Calculated properties

compound; space group; case; method; remark; result; observed
monoclinic InGa₃Al₂P₆; #8; -; GFN1-xTB (tight binding); -; "arithmetic mean of the Voigt and Reuss shear moduli 36.23 GPa; VRH Young's modulus 92.77 GPa; VRH Poisson's ratio 0.280; hardness (Vickers, empirical estimate) 5.471 GPa; vL (polycrystal) 5.857 km s⁻¹; speed of sound (shear waves, polycrystal) 3.236 km s⁻¹"; -
RuCoSi2; P21; -4.5% biaxial strain in the (001) plane, other dimensions held; vdW-DF-cx; -; calculated E_gap 0.00 eV; -
tetragonal Nb₄WSi; #124; -; GGA-PBE; -; volume 17.6 Å3/atom; -
tetragonal Ba₂ZrSnO₆; #123; -; GGA-PBEsol; -; volume 14.3 Å3/atom; -
L10 CuNi; #123; uniaxially strained by +3% along [100], zero transverse strain; GGA-PBE; without LO-TO splitting; top zone-centre optical mode 258 cm^-1; -
Bi3Sb2Te5; R-3m; at 6 GPa; r²SCAN; -; near-Fermi-level density of states (DOS, window half-width ≈ 0.2 eV) 0.503 states/eV per atom; -
rocksalt silver monochloride; -; +0.75% [110] uniaxial strain; GGA-PBEsol; without LO-TO splitting; top zone-centre optical mode 119 cm^-1; unstrained AgCl (Fm-3m): highest zone-centre phonon = 105 cm⁻¹ (290 K, far-infrared reflection)
orthorhombic FeCoNi₂; #47; -; EAM (force field); -; bulk modulus K 163 GPa; -
rhombohedral Mg₂TiGeO₆; #146; -; GGA-PBE; -; "mass density 4.265 g/cm^3; mean nearest-neighbour distance 1.918 Å; lattice parameter along the a axis 5.065 Å; c 13.94 Å; mean bond length between the Ti site and its 6 nearest neighbours 1.992 Å"; -
rhombohedral InAlO₃; #155; -0.8% isotropic strain within the (11-20) plane; GGA-PBEsol; -; CBM effective mass 0.26 m₀; -
tetragonal ZnLaScO₄; #107; -; r²SCAN; -; volume 12.7 Å3/atom; -
tetragonal Ba₂ZrTiO₆; #123; -; revTPSS; -; CBM effective mass 0.61 m₀; -